First-principles data

formula  symmetry  system  functional  remark  result  observed
NbMoSe2Te2  -  sheet  DFT-LDA  doubtful  work function 5.19 eV  -
BaAl4  I4/mmm  -  SevenNet-l3i5 (machine-learned potential)  -  volume 23.8 Å³ per atom  -
Sn3ZnO4  Cm  -  HSE06@PBE  -  calculated smallest direct gap 2.385 eV  -
wurtzite SiGe  P63mc  -  GFN1-xTB (tight binding)  without LO-TO splitting  highest zone-center phonon frequency 333 cm⁻¹  Si0.5Ge0.5 (diamond-type random alloy, Fd-3m): highest zone-centre phonon = 490 cm⁻¹ (film, 300 K, Raman scattering)
ordered Mg0.25Zn0.75O  Pm  -  PBE0@PBE  -  calculated band gap 3.87 eV  Mg0.25Zn0.75O (alloy, P63mc): band gap = 3.83 eV (film, optical absorption)
β-mercuric sulfide  -  -  DFT (PBE)  -  shear modulus (Hill average) 15.51 GPa; Young's modulus (Hill average) 42.22 GPa; elastic constant C11 61.66 GPa; elastic constant C12 45.40 GPa; elastic constant C44 23.85 GPa; Poisson's ratio (Hill average) 0.361  C11 = 81.3 GPa (cubic), C12 = 62.2 GPa (cubic), C44 = 26.4 GPa (cubic)
GaAl2N3  Cm  Cm chemical order, 44% hetero-pairs  PBEsol+D3  doubtful: it includes the strain energy of another functional's geometry  formation energy -1.42 eV per atom  -
MgZnAl4O8  F-43m  (001)-plane biaxial strain: +1.5%  WC  -  calculated smallest direct gap 4.174 eV  -
In3GaTe2Se2  P3m1  (0001) in-plane biaxial strain of +1.5%, no out-of-plane cell relaxation  HSE06 hybrid DFT  -  calculated smallest direct gap 0.656 eV  -
MoS2  -  sheet  DFT (PBE)  -  electron affinity 4.30 eV  -
Ba2ZrTiO6  Amm2  (100) in-plane biaxial strain of +2%, no out-of-plane cell relaxation  PET-MAD-S 1.6+D3(BJ) (machine-learned potential)  -  energy relative to the unstrained cell 9.332 meV/atom; mean in-plane stress, positive in tension 5.078 GPa  -
hcp lanthanum  -  (0001)-plane biaxial strain: +3%  PET-OMat-S (machine-learned potential)  -  volume 39.0 Å³ per atom  unstrained La (Fm-3m): volume = 37.13 Å³/atom (diffraction)